First-principles data

With DFT-r2SCAN, we obtain for MoNi4 (space group R-3m) a calculated band gap of 0.00 eV. Measurements on MoNi4 (I4/m) find a band gap of 0 eV (metallic, no gap).
With DFT-HSE06, we obtain for TaW6Ti (space group P4/mmm) a calculated band gap of 0.00 eV.
Calculations on Cu₂Ga₂Se₂TeS (space group P1) with r2SCAN0 yield a calculated band gap of 2.33 eV.
Calculations on ZnN6 (space group C2) (-2% biaxial strain in the (001) plane) with DFT-HSE06 yield a calculated band gap of 5.03 eV.
Calculations on PbHg₄Se₂Te₃ (space group I4̄m2) with DFT-HSE06 yield a calculated band gap of 0.50 eV.
With r2SCAN0, we obtain for Rb2SiH6 (space group Fm-3m) (-2% biaxial strain in the (111) plane) a calculated band gap of 4.20 eV.
With HSE12, we obtain for ordered YGa₀.₅Al₀.₅ (space group P4/mmm) a calculated band gap of 0.00 eV.
With rVV10, we obtain for C₄H₁₂Cl₆O₄Ta₂ (space group P1̄) a calculated band gap of 3.18 eV.
Calculations on FeCoPt (space group P63/mmc) (at 3 GPa) with DFT-PBEsol yield a calculated band gap of 0.00 eV.
Calculations on Zr₄RuAu intermetallic (space group P4/mmm) with DFT-r2SCAN yield a calculated band gap of 0.00 eV.
Calculations on Ga2SeS (space group P21/m) with MS-PBEl yield a calculated band gap of 1.62 eV.
With DFT (LDA), we obtain for PbPtN (lead platinum nitride) (space group P4₂/mmc) a calculated band gap of 0.00 eV.